First-principles data

crystal  space group  case  functional  remark  result  experiment
beta-quartz germanium oxide  P6_222, hexagonal  -  GW (G₀W₀@HSE06)  -  calculated smallest direct gap 7.243 eV  GeO2 (rutile, P42/mnm): optical gap 5.35 eV (direct-allowed transition)
silicon(IV) oxide  P2_12_12_1, orthorhombic  (001) plane strained biaxially by +0.5%  hybrid DFT (HSE06)  -  calculated smallest direct gap 7.380 eV  unstrained SiO2 (P42/mnm): optical gap 8.75 eV (single crystal, 290 K, optical absorption threshold)
BiGaSe2  R-3m, rhombohedral  in the GaBiTe2 lattice  hybrid DFT (HSE06)  -  calculated smallest direct gap 0.505 eV  -
potassium hexafluorophosphate  R-3, rhombohedral  +1.8% [0001]/[11-20] shear strain  GW (G₀W₀@r2SCAN)  doubtful: the cell may not be fully relaxed  calculated smallest direct gap 12.70 eV  -
SiH8  I-4m2, tetragonal  at 0.5 gigapascals  rev-vdW-DF2  -  calculated smallest direct gap 7.049 eV  -
PbTl2HgBr4  C2/m, monoclinic  -1.5% (100) biaxial strain, out-of-plane dimension fixed  GLLB-SC  -  calculated smallest direct gap 3.527 eV  -
Cd2BaTl2Se4  C2/m, monoclinic  in the Cs2BaCd2Se4 lattice  hybrid DFT (HSE06)  -  calculated smallest direct gap 2.394 eV  -
B-tantalum(V) oxide  -  [100] axis strained uniaxially by +2.25%  hybrid DFT (HSE06)  -  calculated smallest direct gap 4.690 eV; energy difference ΔE with respect to the unstrained lattice 4.928 meV atom⁻¹; uniaxial stress (tension positive) 6.017 GPa  unstrained Ta2O5 (Amm2): band gap 4.0 eV (powder, diffuse reflectance)
MoBi2O6  I-42m, tetragonal  -  rMS-RPBEl  -  calculated smallest direct gap 3.030 eV  -
Hf2Al2BaO8  P-3, trigonal  in the BaAl2Ti2O8 lattice  evGW0@PBEsol  -  calculated smallest direct gap 6.610 eV  -
gallium monosulfide  R-3m, rhombohedral  -  TASK  -  calculated smallest direct gap 3.030 eV  GaS (3-layer polytype, R-3m): band gap 2.55 eV (film, room-temperature photoluminescence)
TlCaNaGe  F-43m, cubic  in the NaCaTlSn lattice  HISS  doubtful: the gap is so narrow that the bands may be crossed or inverted  calculated smallest direct gap 0.210 eV  -
AgAuCl6  P312, trigonal  at 1.5 gigapascals  ωB97X  doubtful  calculated smallest direct gap 5.505 eV  -
NaCdAsO4  I-4  on the lattice of NaZnAsO4  hybrid DFT (HSE06)  -  calculated smallest direct gap 4.598 eV; direction-averaged hole mass mh (harmonic mean) 2.319 m0  -
SrO2  I4/mmm  at 3 GPa  DD-RSH-CAM  -  calculated smallest direct gap 6.586 eV  -
Al6AsP5  Cm, monoclinic  -  HSE06@PBE  -  calculated smallest direct gap 2.447 eV  -